GGA-PBEsol predicts that Sn2PbSi in Pmm2 (+2.25% uniaxial strain parallel to [010]) has a volume of 32 Å³/atom.
GFN1-xTB (tight binding) predicts that Ge3C in P3m1 has a volume of 19 Å³/atom.
GGA-PBEsol gives rock-salt magnesium sulfide (under 5 GPa pressure) a volume of 17 Å³/atom. Experimentally, MgS (Fm-3m) at ambient pressure has a volume of 17.61 Å³/atom (diffraction).
GGA-PBE gives ScGaO3 in I4/mcm a volume of 11 Å³/atom.
GGA-PBE gives Al in Fm-3m a volume of 17 Å³/atom. In the lab, it shows a volume of 16.41 Å³/atom (diffraction).
RPBE gives beta-cesium chloride a volume of 49 Å³/atom. As measured, it has a volume of 43.24 Å³/atom (diffraction).
PBE+U predicts that Cs2K4Mn2O7 in Pc has a volume of 21 Å³/atom.
PET-OMat-S (machine-learned potential) predicts that ordered NiGe0.5Si0.5 in Pmn21 (+2.4% uniaxial strain parallel to [001]) has a volume of 13 Å³/atom.
r²SCAN gives NiAg9 in P-6m2 a volume of 17 Å³/atom.
PBE+D3(BJ) gives ordered In0.5Ga0.5S0.5Se0.5 in P3m1 (biaxial ε∥ = +3%, (0001) plane) a volume of 26 Å³/atom.
GGA-PBEsol predicts that Ti2HfMoC4 in C2/m (-2.4% uniaxial strain parallel to [010]) has a volume of 10 Å³/atom.
revPBE gives Li4NbZn3O8 in R-3m a volume of 10 Å³/atom.